When the (101) surface plane of rhodium silicide (RhSi) (Pnma, #62) (outer planes as cut: Rh2/Rh2/Si/Si at depths of 0.0/1.7/1.9/2.4 Å, axes: 5.6 × 3.1 × 6.4 Å) is calculated with rev-vdW-DF2 (remark: not checked against measurements), the WF is 4.62 eV.

We ran RPBE//rev-vdW-DF2 on the (103) surface plane of titanium trialuminide (Al₃Ti) (I4/mmm, #139) (outer planes as cut: Al/Ti/Al/Al at depths of 0.0/0.6/1.1/1.7 Å, axes: 3.8 × 3.8 × 8.6 Å) (remark: not checked against measurements) and found that its WF is 4.05 eV.

When Co(0001), with a full layer of H in fcc hollows is calculated with r2SCAN+rVV10, the WF is 4.83 eV.

When CuAl(001) surface (C2/m, #12) (outer planes as cut: Al/Cu/Cu/Al2Cu at depths of 0.0/1.2/1.3/2.6 Å, axes: 12.1 × 4.1 × 6.9 Å) is calculated with r2SCAN+rVV10//rev-vdW-DF2 (remark: not checked against measurements), the WF is 4.55 eV.

When the (404̄3) surface plane of ruthenium (Ru) (P6₃/mmc, #194) (vicinal, unreconstructed, terrace plane: (101̄1), terrace termination: short d12, edge termination: 2nd lowest PBEsol energy, min. CN: 6 (Ru)) is calculated with RPBE on rescaled PBEsol geometries (remark: not checked against measurements), the WF is 4.53 eV. In experiments on Ru (hcp, P63/mmc), the work function is 4.68 eV (polycrystal).

We ran optB88-vdW//rev-vdW-DF2 on the (110) surface plane of niobium trialuminide (NbAl₃) (I4/mmm, #139) (outer planes as cut: AlNb/Al2/AlNb/Al2 at depths of 0.0/1.4/2.7/4.1 Å, axes: 3.8 × 3.8 × 8.6 Å) (remark: not checked against measurements) and found that its WF is 4.38 eV.

When the (0001) surface of rhenium is calculated with RPBE, the WF is 4.80 eV.

We ran RPBE on rescaled PBEsol geometries on the (335) surface plane of titanium nitride (TiN) (Fm3̄m, #225) (unreconstructed stepped surface with N-terminated (111) terraces, edge termination ranked second in stability by PBEsol at midpoint chemical potentials, minimum coordination number 3 (on Ti), N-deficient by 1.3 atoms per period vs. bulk and terraces) (remark: not checked against measurements) and found that its WF is 4.32 eV. Measurements on TiN (Fm-3m) find a work function of 3.75 eV.

When the (112̄2) surface plane of vanadium disilicide (VSi₂) (P6₂22, #180) (outer planes as cut: VSi2/VSi2/VSi/Si at depths of 0.0/0.3/1.5/1.6 Å) is calculated with optB88-vdW//rev-vdW-DF2 (remark: not checked against measurements), the WF is 4.58 eV. Experimentally, VSi2 (P6222) has a work function of 3.2 eV (298 K).

We ran r2SCAN on the (101) surface plane of titanium disilicide (TiSi₂) (Fddd, #70) (C54 structure, axes b < a < c, 17.8 Å slab, relaxed in the 1×1 cell, cut between atomic planes 1.03 Å apart, with Si outermost on both sides) and found that its WF is 4.62 eV. Measurements on TiSi2 (Fddd) find a work function of 4 eV (approximate mid-value of reported values).

We ran r2SCAN+rVV10//rev-vdW-DF2 on the (110) surface plane of ruthenium monosilicide (RuSi) (Pm3̄m, #221) (remark: not checked against measurements) and found that its WF is 5.05 eV.

When the (110) surface plane of dinickel silicide (Ni₂Si) (Pnma, #62) (outer planes as cut: Ni/Ni/Ni/Ni at depths of 0.0/0.4/0.6/1.0 Å, axes: 5.0 × 3.7 × 7.0 Å) is calculated with optB88-vdW//rev-vdW-DF2 (remark: not checked against measurements), the WF is 4.86 eV. Experiment gives Ni2Si (Pnma) a work function of 4.9 eV.

We ran RPBE on Rh(111) with Ti in a quarter of its top layer (remark: the added element's arrangement is assumed) and found that its WF is 4.71 eV.

When the (153) surface of CoSi2 (fluorite structure, unreconstructed, terrace ending in a whole Si-Co-Si layer, vicinal to (111), lowest-energy edge termination in PBEsol at midway chemical potentials, whose least coordinated atom is Si with 5 neighbours, with 1 more Si atom per period than the crystal and its terraces would have) is calculated with LDA on rescaled PBEsol geometries (remark: not checked against measurements), the WF is 5.05 eV.

When the (501) surface of NiAl (Pm-3m) (unreconstructed, vicinal to Al-ended (100), second lowest-energy edge termination in PBEsol at midway chemical potentials, whose least coordinated atom is Al with 6 neighbours, with 0.5 more Al atoms per period than the crystal and its terraces would have) is calculated with PBEsol (remark: not checked against measurements), the WF is 4.10 eV. Experimentally, NiAl (CsCl structure (B2), Pm-3m) has a work function of 4.81 eV ((110) face, photoemission low-energy cutoff).

We ran r2SCAN on the (100) surface plane of molybdenum (Mo) (Im3̄m, #229) (15.8 Å thick slab, relaxed (1×1) surface, cleaved between atomic layers 1.58 Å apart) (remark: r2SCAN probably overstates the clean faces' magnetism) and found that its WF is 3.78 eV. Measurements on it find a work function of 4.4 eV (bcc, single crystal, (100) face, thermionic emission).